Computed values

## alpha-ThSi2-type LaGe2 (I41/amd)
MACE-MPA-0 (machine-learned potential) results
atomic volume: 24.4 Å³/atom

## YSc2In3Se6 (yttrium scandium indium selenide) (C2/m, #12)
LDA results
atomic volume: 24.4 Å³/atom

## alpha-TiPt, -2% biaxial strain parallel to (001)
PBEsol results
atomic volume: 14.7 Å³/atom
lab value: unstrained TiPt (Pm-3m): volume 16.26 Å³/atom (diffraction)

## Sc6As2PSe3 (C2/m, #12), +1.2% uniaxial deformation along [100]
r²SCAN results
atomic volume: 20.2 Å³/atom

## Sc2MnRu2Sn (C2/m)
r²SCAN results
atomic volume: 16.7 Å³/atom

## ordered Sn0.5Si0.125Ge0.375 (R3m, #160)
MACE-MPA-0 (machine-learned potential) results
atomic volume: 28.6 Å³/atom

## VWSb4 (vanadium tungsten antimonide) (Cm, #8)
r²SCAN results
atomic volume: 21.2 Å³/atom

## Cd4Zn3S6Se (R3m, #160), under 4 GPa
MACE-MPA-0 (machine-learned potential) results
atomic volume: 22.6 Å³/atom